* CdCN2 (cadmium cyanamide) [R-3m], ε_[11-20] = -0.75%, uniaxial: r²SCAN+rVV10 average volume per atom 13 Å³/atom [measured: unstrained CdCN2 (R-3m): volume 13.10 Å³/atom (diffraction)]
* La2 Mg1 Sr1 [Fm-3m]: r2SCAN meta-GGA mass density 4.370 g cm⁻³, mean NN distance 3.636 Å, unit cell dimension a 8.398 Å, mean bond length between the Sr site and its 8 nearest neighbours 3.636 Å